First-principles data

[r2SCAN meta-GGA] BaHgO₂ (R3̄m, No. 166): onset energy of strong light absorption (abs. coeff. 10/μm) = 3.529 eV, reflectance (589 nm) = 11.69 %, refractive index at 589 nm = 2.039, extinction coefficient κ (λ = 589 nm) = 0.000, refractive index at 193 nm = 2.102, extinction coefficient κ (λ = 193 nm) = 1.581
[rVV10] Mo₂FeCoIr₄ (Pmmm, No. 47), superlattice with a 2 + 2 repeat: N(E) within ~0.4 eV of E_F = 0.889 states/eV per atom
[r2SCAN meta-GGA] PdRu (P3̄m1, No. 164), superlattice with a 4 + 4 repeat: mass per unit volume = 12.13 g/cm^3, average nearest-neighbour interatomic distance = 2.661 Å, a = 2.724 Å, lattice constant c = 17.68 Å, average distance d_avg from Ru to the 12 nearest atoms = 2.683 Å, average distance d_avg from Pd to the 12 nearest atoms = 2.755 Å
[DFT (PBEsol)] post-perovskite magnesium metagermanate: V/N = 9 Å³ per atom [experimental value: MgGeO3 (C2/c): volume 10.88 Å³/atom (293 K, diffraction)]
[r2SCAN meta-GGA] TaVSi₄ (P4/mmm, No. 123), superlattice with a 1 + 1 repeat: E_form = -0.4 eV/atom
[DFT (PBEsol)] ordered La₂Se₁.₅S₁.₅ (P1̄, No. 2), superlattice with a 2 + 2 repeat: average distance d_avg from S to the 4 nearest atoms = 2.931 Å
[DFT (PBEsol)] VMo₂ (P3̄m1, No. 164): incompressibility = 257 GPa
[WC] BaAu₂AlGa (Pmm2, No. 25), superlattice with a 1 + 1 repeat (remark: doubtful: differences from other cells or methods may come from unequal k-meshes, smearings or other settings): N(E) within ~0.4 eV of E_F = 0.551 states/eV per atom
[DFT (PBEsol)] NbMoRu₂Co₂ (P6̄m2, No. 187), superlattice with a 1 + 1 repeat (remark: doubtful: the average over energy may be far from the value at the Fermi level itself, and can even change the other way): N(E) within ~0.4 eV of E_F = 0.694 states/eV per atom
[DFT (PBEsol)] C15 HfCr₂: calculated energy gap = 0.0 eV
[LDA+SOC] TaRuCoAl (F4̄3m, No. 216): N(E) within ~0.4 eV of E_F = 0.730 states/eV per atom, largest local spin magnetic moment μ_spin = 0.522 Bohr magnetons, largest absolute orbital contribution to an atom's magnetic moment = 0.026 Bohr magnetons
[r2SCAN+rVV10] MnSnNi6 (P4/mmm), 1 + 1 superlattice: net magnetic moment μ = 0.8 Bohr magnetons per atom
[HSE06 hybrid DFT] LaGaSe₂ (Pmn2₁, No. 31): onset energy of strong light absorption (abs. coeff. 10/μm) = 2.428 eV, reflectance (589 nm) = 34.69 %, refractive index at 589 nm = 3.866, extinction coefficient κ (λ = 589 nm) = 0.003, refractive index at 193 nm = 1.690, extinction coefficient κ (λ = 193 nm) = 2.500
[r2SCAN meta-GGA] Ba₂Sr₂Pt₂AuZn (P3m1, No. 156), superlattice with a 4 + 4 repeat: V/N = 37 Å³ per atom
[WC] ordered Fe₂CoSi₀.₅Ge₀.₅ (P4̄m2, No. 115), superlattice with a 1 + 1 repeat: E_form = -0.3 eV/atom
[HSE06+D3] ordered Si₀.₅Ge₀.₅S₂ (P2₁, No. 4): V/N = 25 Å³ per atom
[DFT (PBEsol)] NiPtAl₄ (Pmmn, No. 59), superlattice with a 2 + 2 repeat: E_form = -0.7 eV/atom
[WC] Pb3SnSeSTe2 (Cm), 1 + 1 superlattice (remark: doubtful: it includes the strain energy of another functional's geometry): E_form = -0.4 eV/atom
[DFT (PBEsol)] ordered ZnSi₀.₅Ge₀.₅P₂ (Pc, No. 7), superlattice with a 2 + 2 repeat: N(E) within ~0.4 eV of E_F = 0.152 states/eV per atom
[DFT (PBEsol)] scheelite zirconium germanate: median photon energy hν for optical transitions = 8.402 eV
[r2SCAN meta-GGA] Pd₂S (P6₃/mmc, No. 194): E_form = -0.2 eV/atom
[PET-OMat-S (machine-learned potential)] ordered TiPdSi₀.₅Ge₀.₅ (Pmc2₁, No. 26), superlattice with a 4 + 4 repeat: V/N = 15 Å³ per atom
[optPBE-vdW] NbCrB₃ (C2/m, No. 12), superlattice with a 2 + 2 repeat: N(E) within ~0.4 eV of E_F = 0.472 states/eV per atom, degree of spin polarisation around E_F = 1.98 %, largest local spin magnetic moment μ_spin = 1.122 Bohr magnetons
[HSE06+D3] LaFI₂, two-dimensional crystal, bilayer, 0° twist, I atop I: calculated minimum direct energy gap = 3.767 eV, bilayer E_bind per unit area = 0.102 J m-2